DFT results

PbSnCs2Sb2 (space group #6) / r²SCAN+rVV10 / V/N 41.6 Å^3/atom
spinel zinc gallium oxide (space group #227), -1.5% uniaxial strain along [110] / HSE / V/N 10.3 Å^3/atom
SnIn2MgAs4 (space group #121) / CHGNet 0.3.0 (machine-learned potential) / lowest optical phonon frequency at Γ (imaginary shown as negative) 26.07 cm⁻¹
SnZrO4 (space group #119) / GGA-PBEsol (remark: doubtful) / c-axis lattice thermal conductivity at 300 K 9.984 W/mK
NbPtSe4 (space group #10) / GFN1-xTB (tight binding) / bulk modulus K 67 GPa
Ca5B3O9F (space group #8), -1.5% uniaxial strain along [010] / r²SCAN / V/N 12.5 Å^3/atom [lab value: unstrained Ca5B3O9F (Cm): volume 12.59 Å³/atom (diffraction)]
CoPdAgIn (space group Pmmm) / optB88-vdW (remark: doubtful: it relaxed to a cell whose proportions differ from the given one's by over 8%) / calculated energy band gap 0.00 eV
TlMn2AgTe4 (space group #121) / PBEsol+DMFT / maximum PM-phase persistent d-shell moment 4.805 μ_B / maximum equal-time d-shell moment 4.826 μ_B